Computed values

Within LDA, neutral antisite Cu on the Al sublattice (site 1 of 3) in PtCuAl₆ (space group P4/mmm) (32-atom cell, from the pure elements) (remark: doubtful: it includes the strain energy of another functional's geometry) is found to have a defect formation energy of 0.23 eV. Within HSE, the (100) surface of Ba2AuSe (space group Pmmn) (9.1 Å film) is found to have a calculated band gap of 0.00 eV. A (001) slab of CrAl₄ (space group I4/m) (10.3 Å film) was studied in GGA-PBEsol (remark: doubtful), where its work function equals 4.31 eV. Within r2SCAN+D3(BJ), a (110) slab of MgBeSe₂ (space group I-42d) (10.0 Å film) (remark: doubtful: it includes the strain energy of another functional's geometry) is found to have a surface energy of 0.66 J/m². A (11-20) slab of AlB2-type BaGa₂ (17.5 Å film) was studied in TM, where its density of states within about 0.2 eV of the Fermi level equals 0.819 states/eV per atom. A (100) slab of Ni₄Au₂Sn₇ (space group C2/m) (6.6 Å film) was studied in r2SCAN+rVV10, where its surface energy equals 1.16 J/m². Ga substituting for In (next to 4 Au and 2 Ni) in NiAu5In4 (space group P-1) (1 in 12) was studied in r2SCAN+SOC (remark: doubtful: it includes the strain energy of another functional's geometry), where its substitution energy equals 0.17 eV. A (010) slab of Ca₂ScBiO₆ (space group P2₁/c) (11.5 Å film) was studied in LDA, where its ionization potential equals 6.44 eV. Within HSE, a (101) slab of NbRu₃Ge₂ (space group P4/mmm) (5.7 Å film) is found to have a work function of 4.30 eV. Within GGA-PBEsol, Li₃PO₄ (space group I-42m) is found to have a mean electron mass of 0.61 electron masses. A (10-10) slab of Zr₆GeBi₂ (space group P-62m) (19.8 Å film) was studied in HISS, where its calculated band gap equals 0.00 eV. Within r²SCAN, Nb₂WSiGe (space group Pmc2₁) is found to have an energy of formation of -0.39 eV per atom. Pb substituting for In (site 2 of 3) in In₃Al₄As₅Sb₂ (space group Cm) (1 in 9) was studied in HSE12s, where its calculated widest gap near the Fermi level equals 0.381 eV and its calculated gap between filled and empty levels equals 0.000 eV. A neutral Zn-site vacancy (site 3 of 3) in ZrPt₆Zn₅ (space group C2/m) (36-atom cell) was studied in HSE (remark: doubtful), where its density of states within about 0.4 eV of the Fermi level equals 0.210 states/eV per atom. Within GGA-PBEsol, a Lu substitutional in V (space group Im-3m) (1 in 32) is found to have a lattice constant a of 2.983 Å, a mean distance from the doped site to its 8 nearest neighbours of 2.718 Å and a change in volume per atom of 2.378 %. A (10-10) film of Na3Sr3Sb2Bi (about 14 Å thick (on the ordered crystal's own axes), with Ca for the outermost Sr) was studied in HISS, where its calculated band gap equals 1.18 eV. Within r²SCAN, the (100) surface of La2NiGaSi2 (space group Imm2) (6.2 Å film) is found to have a mean distance to the nearest neighbour of 2.624 Å, a distance between the film's outermost nuclei of 4.539 Å and a shortest distance between two atoms of 2.337 Å. Within vdW-DF-C09, neutral antisite Ga on the Au sublattice in SrAu₂ZnGa (space group I-4m2) (25-atom cell, from the pure elements) (remark: doubtful: it includes the strain energy of another functional's geometry) is found to have a defect formation energy of -0.03 eV. Within GGA-PBEsol, a (11-20) slab of Ta₄Mo₃ (space group R3m) (4.5 Å film) is found to have a calculated band gap of 0.00 eV. Within GGA-PBEsol, a neutral In-site vacancy in Na₃AuIn₂ (space group Fd-3m) (24-atom cell, from the pure elements) is found to have a defect formation energy of 1.02 eV. A neutral interstitial Cu atom in GaAl₃P₃As (space group Cm) (32-atom cell, from the pure elements) was studied in r2SCAN+rVV10, where its defect formation energy equals 2.17 eV. Mn₃Ge (space group Fm-3m) was studied in r²SCAN (remark: doubtful: the cells may be in different spin or electronic states, so their differences needn't come from the stated change), where its net moment equals 1.79 μB per atom. As measured, Mn3Ge (D0_22, I4/mmm) has a saturation moment per atom of 0.23 μB (298 K, composition Mn3.4Ge). La substituting for Ba in double perovskite Ba₂NiOsO₆ (1 in 8) was studied in HISS, where its net spin moment of the cell equals 17 μB and its largest spin moment on one atom equals 1.798 μB. The (11-20) surface of LiMgH3 (space group R-3) (9.9 Å film) was studied in HSE, where its ionization potential equals 5.98 eV. Neutral interstitial Se in Rb₂Ag₂ZrSe₂Te₂ (space group C2) (36-atom cell) was studied in r2SCAN+D3(BJ)-ATM, where its calculated widest gap near the Fermi level equals 1.911 eV and its calculated gap between filled and empty levels equals 1.911 eV. Within HSE, AuBe5-type UPt₅ is found to have a density of states within about 0.4 eV of the Fermi level of 0.880 states/eV per atom, a spin polarisation near the Fermi level of 54.79 % and a largest spin moment on one atom of 1.976 μB. A (11-20) slab of Ba₂Rh₂Zn (space group R-3m) (6.7 Å film) was studied in r²SCAN, where its mean distance to the nearest neighbour equals 2.577 Å, its distance between the film's outermost nuclei equals 5.456 Å and its shortest distance between two atoms equals 2.497 Å. InGa5PAs5 (space group P1) was studied in r²SCAN, where its density equals 5.188 g/cm³, its mean distance to the nearest neighbour equals 2.437 Å, its lattice constant a equals 6.980 Å, its lattice constant b equals 6.983 Å, its lattice constant c equals 6.985 Å and its mean distance from Ga to its 4 nearest neighbours equals 2.446 Å. Within TASK, P substituting for O in cubic BaZrO3 (space group Pm-3m) (4.17% P) is found to have a calculated widest gap near the Fermi level of 1.873 eV and a calculated gap between filled and empty levels of 0.765 eV. As measured, undoped BaZrO3 (cubic perovskite, Pm-3m) has a band gap of 4.74 eV (UV-visible transmittance). Within r²SCAN, ReSSe (space group I-4m2) is found to have a lattice constant a of 6.861 Å and a lattice constant c of 9.703 Å. Zr₃Pt₂NiAl₃ (space group P-62m) was studied in TPSS (remark: doubtful: it includes the strain energy of another functional's geometry), where its energy of formation equals -0.89 eV per atom. Os2SiGe (space group P21) was studied in HSE, where its volume equals 14.0 Å³ per atom.